{"formula": "SbSe2", "sg": "C2/m, #12", "case": "scheme: MBD-FI, parts: layers", "xc": "HSE06+TS (on r2SCAN+D4's structures)", "HSE06 exfoliation energy E_exf with TS dispersion correction [meV/Å²]": 18.0}
{"formula": "F11Hf2La", "sg": "Ibam, #72", "xc": "DFT-r2SCAN", "bulk elastic modulus [GPa]": 87}
{"formula": "MnSn2Te4", "sg": "R-3m, #166", "xc": "r2SCAN+rVV10", "exfoliation energy (E_exf) [meV/Å²]": 20.99}
{"formula": "Zr8C5", "sg": "R-3m", "case": "(0001) surface", "xc": "the study of adsorption in HSE06+D4 (starting from r2SCAN's structures)", "CO adsorption energy (HSE06+D4) [eV]": -3.87}
{"formula": "Bi2Sn2Te5(0001) surface", "sg": "P-3m1, #164", "xc": "r2SCAN+rVV10", "surface energy per unit area [J m⁻²]": 0.15}
{"formula": "CaHf2P3", "sg": "P-3m1", "xc": "DFT-r2SCAN", "formation enthalpy [eV/atom]": -1.45}
{"formula": "Mg16S15Te", "sg": "I-43m, #217", "xc": "r2SCANh", "volume [Å³/atom]": 23.2}
{"formula": "Ag2O6PV", "sg": "C2/m, #12", "xc": "DFT-r2SCAN", "calculated density [g cm⁻³]": 5.36, "energy relative to competing phases [meV per atom]": -9, "cohesive energy per atom [eV/atom]": 4.90}
{"formula": "MoO48Sc24Y7", "sg": "R-3, #148", "xc": "DFT-HSE06", "theoretical Eg [eV]": 2.96}
{"formula": "Ti3C2As", "sg": "P63/mmc", "case": "face: (1 0 0), rich: As", "xc": "DFT-r2SCAN", "surface energy of the most stable (100) termination in the As-rich limit [J m⁻²]": 1.78, "work function of the most stable (100) termination in the As-rich limit [eV]": 4.44}
{"formula": "BiO4V", "sg": "Pbcn, #60", "case": "neutral O monovacancy", "xc": "DFT-r2SCAN", "change in total supercell magnetisation on introducing a vacancy [μ_B]": 2}
{"formula": "CuNaPt", "sg": "Imma, #74", "xc": "DFT-r2SCAN", "modulus of rigidity [GPa]": 50, "E [GPa]": 128}
{"formula": "ScInTe3", "sg": "R3m", "xc": "r2SCAN+rVV10", "formation enthalpy [eV/atom]": -0.92}
{"formula": "Hf4N5Sr", "sg": "I4/m, #87", "xc": "DFT-r2SCAN", "calculated density [g cm⁻³]": 11.57, "energy relative to competing phases [meV per atom]": 167, "cohesive energy per atom [eV/atom]": 6.75, "DOS at EF [per eV per atom]": 0.24}
{"formula": "Bi2SeSn", "sg": "R-3m, #166", "xc": "r2SCAN+rVV10", "magnetization M [Bohr magnetons per atom]": 0.00}
{"formula": "Bi8Se3S9", "sg": "P-1", "case": "(001) surface", "xc": "r2SCAN+rVV10", "electron affinity χ from a semilocal functional [eV]": 4.29, "ionization potential (semilocal DFT) [eV]": 5.62}
{"formula": "weberite-type O7Sm3Ta(011) surface", "sg": "C2221, #20", "xc": "DFT-r2SCAN", "surface energy per unit area [J m⁻²]": 0.96}
{"formula": "Li2O3Ta", "sg": "Immm, #71", "xc": "DFT-r2SCAN", "formation enthalpy [eV/atom]": -2.57}
{"formula": "Ge3SnTe4", "sg": "R3m, #160", "xc": "r2SCAN+rVV10", "modulus of rigidity [GPa]": 24, "E [GPa]": 59, "observed": "Ge3SnTe4 (alloy, R3m): shear modulus = 16.5 GPa (resonant ultrasound spectroscopy at room temperature), Young's modulus = 42.9 GPa (resonant ultrasound spectroscopy at room temperature)"}
{"formula": "P3Ti5", "sg": "Pnma, #62", "xc": "DFT-r2SCAN", "formation enthalpy [eV/atom]": -1.22}
{"formula": "higher manganese silicide Mn4Si7", "xc": "DFT-PBEsol", "bulk elastic modulus [GPa]": 209}
{"formula": "Cu8In7S8Se8V", "sg": "C2, #5", "xc": "r2SCANh", "calculated density [g cm⁻³]": 5.20, "energy relative to competing phases [meV per atom]": 28}
{"formula": "olivine-type Mg2S4Si", "xc": "r2SCAN+rVV10", "calculated density [g cm⁻³]": 2.46, "energy relative to competing phases [meV per atom]": -46, "cohesive energy per atom [eV/atom]": 4.30}
{"formula": "Hf2N5Ti3(10-110) surface", "sg": "R-3m, #166", "case": "slab: large", "xc": "DFT-r2SCAN", "E_ads(F) from r2SCAN [eV]": -2.743}